First-principles data

| Crystal | Symmetry | Case | Functional | Remark | Result | experimental value |
|---|---|---|---|---|---|---|
| MoCoGe | Pnma | - | r2SCAN | doubtful | lattice constant b 3.688 Å | - |
| C<sub>6</sub>H<sub>4</sub>BrNO | P2<sub>1</sub> | at 1 GPa | r2SCAN+D3(BJ) | - | lattice constant b 3.699 Å; density 2.174 g/cm³; mean distance to the nearest neighbour 1.212 Å; shortest distance from Br to its first shell of neighbours 1.892 Å; longest distance from Br to its first shell of neighbours 1.892 Å | C6H4BrNO (P21): a = 6.436, b = 3.837, c = 12.878 Å (single crystal, 100 K, single-crystal diffraction, on the paper's own axes) |
| Ge6Se5Te | C2/m | +3% uniaxial strain along [100] | r2SCAN | doubtful: the cells may differ in a second way, such as a distortion that only some of them made, so their differences needn't come from the stated change | lattice constant b 4.019 Å; lattice constant c 11.56 Å; density 5.617 g/cm³; mean distance to the nearest neighbour 2.670 Å; shortest distance from Se to its first shell of neighbours 2.583 Å; longest distance from Se to its first shell of neighbours 3.207 Å | - |
| CHN<sub>5</sub>O<sub>3</sub> | Cc | - | HSE06+D3 | doubtful: two programs disagree under rVV10 | lattice constant b 9.098 Å | a = 7.995, b = 9.14, c = 6.227 Å (single crystal, 173 K, single-crystal X-ray diffraction, on the paper's own axes) |
| Pb<sub>3</sub>O<sub>4</sub> | Pbam | - | r2SCAN | - | lattice constant b 9.963 Å; lattice constant c 3.455 Å; density 9.574 g/cm³; mean distance to the nearest neighbour 2.234 Å | Pb3O4 (minium, P42/mbc): density = 8.926 g/cm³ (X-ray density) |
| C<sub>6</sub>H<sub>14</sub>N<sub>8</sub>NiO<sub>2</sub> | P2<sub>1</sub>/c | at 2 GPa | r2SCAN+rVV10 | doubtful | lattice constant b 6.501 Å; lattice constant c 14.29 Å; change in volume -8.444 % | C6H14N8NiO2 (P21/c): a = 5.438, b = 6.677, c = 15.437 Å (single crystal, 100 K, single-crystal X-ray diffraction, on the paper's own axes) |
| C3H9Br2IS | C2/c | at 4 GPa | HSE06 | doubtful: two programs disagree under PBEsol | lattice constant b 9.272 Å | C3H9Br2IS (C2/c): a = 15.057, b = 9.757, c = 14.982 Å (single crystal, 293 K, single-crystal X-ray diffraction, on the paper's own axes) |
| HgGeS | Pmn2<sub>1</sub> | - | PBEsol | doubtful | lattice constant b 7.299 Å | - |
| C<sub>16</sub>H<sub>30</sub>Si<sub>2</sub> | P-1 | at 1.5 GPa | r2SCAN+D3(BJ) | doubtful: two programs disagree under rVV10 | lattice constant b 8.425 Å; change in volume -11.23 % | C16H30Si2 (P-1): a = 6.363, b = 8.963, c = 9.157 Å (single crystal, 178 K, single-crystal X-ray diffraction, on the paper's own axes) |
| CO<sub>2</sub> | Pnma | - | HSE06+D3 | - | lattice constant b 5.291 Å; lattice constant c 3.781 Å; density 1.591 g/cm³; mean distance to the nearest neighbour 1.162 Å; shortest distance from O to its first shell of neighbours 1.162 Å; longest distance from O to its first shell of neighbours 1.163 Å | CO2 (solid, Pa-3): density = 1.568 g/cm³ (solid) |
| CuO | C2/m | - | r2SCAN | - | lattice constant b 2.815 Å; lattice constant c 5.559 Å; density 6.673 g/cm³; β of the conventional cell 115.7 ° | CuO (tenorite, C2/c): density = 6.5 g/cm³ |
| C<sub>4</sub>H<sub>20</sub>B<sub>4</sub>Cl<sub>2</sub>N<sub>2</sub>O<sub>6</sub> | P-1 | - | HSE06+D3 | - | lattice constant b 8.553 Å; density 1.419 g/cm³; mean distance to the nearest neighbour 1.152 Å; longest distance from Cl to its first shell of neighbours 2.176 Å | - |
| C<sub>22</sub>H<sub>16</sub>N<sub>2</sub> | P2<sub>1</sub>/c | - | HSE06+D3 | doubtful: two programs disagree under rVV10 | lattice constant b 7.625 Å | a = 9.059, b = 7.515, c = 12.102 Å (single crystal, 120 K, single-crystal X-ray diffraction, on the paper's own axes) |
| C38H40Cl6N6O2S2 | P-1 | at 0.5 GPa | rVV10 | - | lattice constant b 9.645 Å; lattice constant c 13.83 Å; density 1.538 g/cm³; mean distance to the nearest neighbour 1.205 Å; shortest distance from Cl to its first shell of neighbours 1.781 Å; longest distance from Cl to its first shell of neighbours 1.790 Å | C38H40Cl6N6O2S2 (P-1): a = 8.365, b = 10.028, c = 14.09 Å (single crystal, 173 K, single-crystal X-ray diffraction, on the paper's own axes) |
| NiPt<sub>2</sub>Fe<sub>3</sub>Mn<sub>2</sub> | Pmm2 | - | r2SCAN | not the ground state | lattice constant b 5.564 Å; lattice constant c 5.573 Å; density 11.11 g/cm³; mean distance to the nearest neighbour 2.614 Å; shortest distance from Fe to its first shell of neighbours 2.596 Å; longest distance from Fe to its first shell of neighbours 2.870 Å | - |
| C28H18N2O2 | P21/c | - | r2SCAN+D3(BJ) | doubtful: two programs disagree under rVV10 | lattice constant b 6.823 Å | a = 21.28, b = 7.011, c = 6.54 Å (single crystal, 271 K, single-crystal X-ray diffraction, on the paper's own axes) |
| C<sub>10</sub>H<sub>24</sub>Cu<sub>2</sub>N<sub>4</sub>O<sub>8</sub> | P-1 | at 4 GPa | r2SCAN+D3(BJ) | not the ground state; doubtful: two programs disagree under rVV10 | lattice constant b 7.920 Å; lattice constant c 7.759 Å | - |
| C<sub>16</sub>H<sub>12</sub>N<sub>8</sub>O<sub>2</sub> | P-1 | - | r2SCAN+D3(BJ) | doubtful: two programs disagree under rVV10 | lattice constant b 7.520 Å | - |
| C<sub>13</sub>H<sub>11</sub>Br<sub>2</sub>N<sub>2</sub>Sb | Cm | - | r2SCAN | - | lattice constant b 16.59 Å; density 2.090 g/cm³; mean distance to the nearest neighbour 1.291 Å; β of the conventional cell 97.50 °; shortest distance from N to its first shell of neighbours 1.327 Å; longest distance from N to its first shell of neighbours 1.354 Å | a = 7.781, b = 16.546, c = 5.573 Å (single crystal, 120 K, single-crystal X-ray diffraction, on the paper's own axes) |
| FeRuSr<sub>2</sub>O<sub>6</sub> | C2/m | uniaxial strain ε = +1% along [100] | HSE06 | - | lattice constant b 5.519 Å; lattice constant c 5.571 Å; density 5.888 g/cm³; mean distance to the nearest neighbour 2.070 Å; shortest distance from O to its first shell of neighbours 1.937 Å; longest distance from O to its first shell of neighbours 2.011 Å | - |
| ErSeI | Pmmn | - | rVV10 | not the ground state | lattice constant b 5.671 Å; density 5.968 g/cm³; mean distance to the nearest neighbour 2.917 Å | - |
| PbS | Amm2 | +1.5% biaxial strain in the (001) plane | HSE06 | doubtful: two programs disagree under PBEsol | lattice constant b 11.34 Å | - |
| C2H6Zn | P21/c | at 2 GPa | HSE06+D3 | doubtful: two programs disagree under rVV10 | lattice constant b 6.602 Å | C2H6Zn (P21/c): b = 7.497 Å (single crystal, 150 K, single-crystal X-ray diffraction, on the paper's own axes) |
| C<sub>10</sub>H<sub>6</sub>O<sub>6</sub> | C2/c | at 6 GPa | HSE06+D3 | doubtful: two programs disagree under rVV10 | lattice constant b 6.368 Å; lattice constant c 9.464 Å | C10H6O6 (C2/c): a = 13.226, b = 6.747, c = 10.358 Å (296 K, X-ray diffraction, on the paper's own axes) |
| HBr phase III | Cmc2<sub>1</sub> | - | r2SCAN+D3(BJ) | - | lattice constant b 5.245 Å; density 3.059 g/cm³; mean distance to the nearest neighbour 1.450 Å; shortest distance from Br to its first shell of neighbours 1.450 Å; longest distance from Br to its first shell of neighbours 1.450 Å | a = 6.12, b = 5.44, c = 5.614 Å (diffraction, on the paper's own axes); HBr (cubic, Fm-3m): density = 2.78 g/cm³ (100 K) |
| C<sub>6</sub>H<sub>11</sub>F<sub>6</sub>N<sub>2</sub>P | P2<sub>1</sub>/c | at 2 GPa | r2SCAN+D3(BJ) | doubtful: two programs disagree under rVV10 | lattice constant b 8.188 Å; change in volume -10.28 % | C6H11F6N2P (P21/c): a = 8.757, b = 9.343, c = 13.701 Å (single crystal, 295 K, single-crystal X-ray diffraction, on the paper's own axes) |
| GaLiY | C2/m | - | r2SCAN | doubtful: two programs disagree under PBEsol | lattice constant b 4.781 Å | - |
| Te<sub>2</sub>O<sub>2</sub>SeS | Pm | +2% (001) biaxial strain | HSE06+D3 | - | lattice constant b 3.664 Å; lattice constant c 7.601 Å; density 5.315 g/cm³; mean distance to the nearest neighbour 2.121 Å; shortest distance from S to its first shell of neighbours 2.501 Å; longest distance from S to its first shell of neighbours 2.501 Å | - |
| C<sub>10</sub>H<sub>5</sub>FN<sub>2</sub> | P-1 | at 1.5 GPa | r2SCAN+D3(BJ) | doubtful: two programs disagree under rVV10 | lattice constant b 6.755 Å; lattice constant c 8.731 Å | C10H5FN2 (P-1): a = 6.954, b = 7.366, c = 9.149 Å (single crystal, 293 K, single-crystal X-ray diffraction, on the paper's own axes) |
| ordered PtSSe<sub>0.5</sub>Te<sub>0.5</sub> | P2<sub>1</sub>/m | - | PBEsol | - | lattice constant b 3.739 Å; lattice constant c 12.90 Å; density 9.076 g/cm³; mean distance to the nearest neighbour 2.453 Å; β of the conventional cell 91.03 ° | - |
| C<sub>3</sub>H<sub>6</sub>N<sub>10</sub>O<sub>3</sub> | P1 | at 2 GPa | r2SCAN+D3(BJ) | - | lattice constant b 6.816 Å; lattice constant c 7.404 Å; density 2.042 g/cm³; mean distance to the nearest neighbour 1.188 Å; shortest distance from O to its first shell of neighbours 0.996 Å; change in volume -7.725 % | C3H6N10O3 (P1): a = 3.994, b = 6.999, c = 7.979 Å (single crystal, 296 K, single-crystal XRD, on the paper's own axes) |
| C<sub>22</sub>H<sub>14</sub> | P-1 | - | HSE06+D3 | doubtful: two programs disagree under rVV10 | lattice constant b 7.804 Å | a = 7.597, b = 8.999, c = 11.034 Å (single crystal, 200 K, single-crystal X-ray diffraction, on the paper's own axes) |